DFT results

DFT (r2SCAN) run on rhombohedral BFO (R3c, #161), +2% biaxial strain in (112̄0), no Poisson relaxation finished: magnetic moment = 0.00 μB/atom [measured: BiFeO3 (perovskite): saturation moment per atom = 0.01 μB (in a saturating field, 5 K, weak ferromagnetism of canted antiferromagnet, epitaxial film, SQUID magnetometry)]
DFT (r2SCAN) run on Ir₂AgRh₃Ni₂Al₈ (Amm2, #38) finished: N(E) within ~0.4 eV of E_F = 0.375 states/eV per atom
hybrid DFT (HSE06) run on elemental iron (Fm3̄m, #225), ↑↑↓↓ spin order finished: calculated E_gap = 0.00 eV [measured: Fe (Im-3m): band gap = 0 eV (a metal, no gap)]
SCAN run on orthorhombic cesium lead tribromide (Pnma, #62) finished: calculated minimum direct band gap = 3.278 eV
DFT-PBEsol run on Fe₃CoPtNi₅ (Pm, #6) finished: a-axis lattice constant = 6.127 angstrom, unit-cell edge length b = 2.532 angstrom, unit-cell edge length c = 7.536 angstrom, ρ = 10.57 g/cm³, mean nearest-neighbour (NN) spacing = 2.449 angstrom, angle between the a and c axes of the conventional cell = 106.1 °
PET-MAD-S 1.6 (machine-learned potential) run on Sc₂AsSe (Pmmn, #59) finished: V/N = 20.5 Å³ per atom
DFT-PBEsol run on HfZrNb₂Ga₂ (P4/nmm, #129) finished: N(E) within ~0.4 eV of E_F = 0.752 states/eV per atom, ΔE vs. P4/mmm order = -0.357 meV/atom
hybrid DFT (HSE06) run on Cu₂ZnCdGa₂S₆ (P1, #1) finished: CBM effective mass = 0.19 m_e
hybrid DFT (HSE06) run on Cd₅HgS₃TeSe₂ (Cm, #8), biaxially strained by -2.4% in the (001) plane finished: a-axis lattice constant = 15.54 angstrom, unit-cell edge length b = 4.212 angstrom, unit-cell edge length c = 10.51 angstrom, ρ = 5.720 g/cm³, mean nearest-neighbour (NN) spacing = 2.583 angstrom, d_min(Hg–first shell) = 2.562 angstrom
DFT (LDA) run on ZnSbAs (P3m1, #156) finished: V/N = 20.3 Å³ per atom
rVV10 run on C7H3ClN2O2 (P-1), +1.6% uniaxial strain along [010], other dimensions held finished: calculated minimum direct band gap = 2.508 eV
rVV10 run on C₅F₃BrOS (P2₁/c, #14) (remark: doubtful: it relaxed to a cell whose proportions differ from the given one's by over 8%; without LO-TO splitting) finished: ω_max(Γ) = 1742 cm^-1
SOGGA run on Pd₆AuPt (P4/mmm, #123) finished: N(E) within ~0.2 eV of E_F = 1.790 states/eV per atom
DFT (r2SCAN) run on B11 TiAu (P4/nmm, #129) finished: a-axis lattice constant = 3.328 angstrom, unit-cell edge length c = 6.090 angstrom, ρ = 12.06 g/cm³, mean nearest-neighbour (NN) spacing = 2.721 angstrom [measured: a = 3.33 Å (TiCu type (B11), room-temperature phase)]
DFT-PBEsol run on K₂AgAuSe₂ (P6̄m2, #187) finished: wavenumber of the lowest-lying optical phonon at the Brillouin zone centre (negative if imaginary) = 37.31 cm^-1
DFT-PBEsol run on CsCl-type SrTe (Pm-3m) finished: V/N = 32.4 Å³ per atom
revTPSS run on ordered Ge₁.₂₅Si₁.₇₅C (Pm, #6), pressurized to 15 GPa finished: N(E) within ~0.4 eV of E_F = 0.114 states/eV per atom
rMS-RPBEl run on RbMnBi (P4/nmm, #129) (remark: not the ground state) finished: N(E) within ~0.2 eV of E_F = 0.401 states/eV per atom, spin polarisation near the Fermi level = -72.32 %, maximum spin magnetic moment on a single atom = 4.390 Bohr magnetons [measured: ordered moment = 4.24 μB (powder, for Mn, 4.2 K, neutron diffraction)]
DFT (r2SCAN) run on Nb₁₁Mo (Immm, #71) finished: N(E) within ~0.4 eV of E_F = 1.286 states/eV per atom
DFT (r2SCAN) run on potassium tetratitanate (C2/m, #12), pressurized to 8 GPa finished: V/N = 12.1 Å³ per atom
MACE-MPA-0 (machine-learned potential) run on trirutile-type MgBi₂O₆ finished: V/N = 13.4 Å³ per atom
optB86b-vdW run on ordered W₀.₇₅Mo₀.₂₅S₂ (Imm2, #44), pressurized to 8 GPa finished: V/N = 16.1 Å³ per atom
DFT-PBEsol run on ordered Sn₀.₂₅Si₀.₇₅O₂ (C2, #5) finished: V/N = 16.4 Å³ per atom
MACE-MPA-0 (machine-learned potential) run on V₂CoGa (Ama2, #40) finished: V/N = 12.6 Å³ per atom
DFT-PBEsol run on rutile-type tungsten(IV) oxide, pressurized to 3 GPa finished: N(E) within ~0.2 eV of E_F = 0.284 states/eV per atom
DFT-PBEsol run on Fe₂Mn (C2/m, #12), uniaxially strained by -1.5% along [010] finished: a-axis lattice constant = 7.770 angstrom, unit-cell edge length b = 3.393 angstrom, unit-cell edge length c = 2.462 angstrom, ρ = 8.943 g/cm³, mean nearest-neighbour (NN) spacing = 2.410 angstrom, d_min(Mn–first shell) = 2.437 angstrom
DFT-PBEsol run on FePtNi₄ (Cmmm, #65) finished: formation energy per atom = -0.09 eV atom⁻¹
DFT (r2SCAN) run on Pd₂AuAgSn₄ (P3̄m1, #164), lattice fixed to that of Pd₂AuCuSn₄ finished: K_0 = 126 GPa
DFT (LDA) run on sodium niobium oxide (P4mm, #99), shear strain of +3.6% between the [001] and [110] directions (remark: doubtful) finished: hole eff. mass (directional harmonic avg.) = 1.566 m_e
r²SCAN+D3(BJ) run on NbSn₂S₂Se₄ (P3m1, #156), biaxially strained by +2.4% in the (0001) plane finished: (0001) out-of-plane strain = -4.127 %
SevenNet-l3i5 (machine-learned potential) run on Mn₃Co₄Si (P4/mmm, #123) (remark: doubtful: it relaxed to a cell whose proportions differ from the given one's by over 8%) finished: formation energy per atom = -0.16 eV atom⁻¹
DFT-PBEsol run on MnCo2Pt8 (C2/m), -2% biaxial strain in the (100) plane finished: magnetic moment = 0.83 μB/atom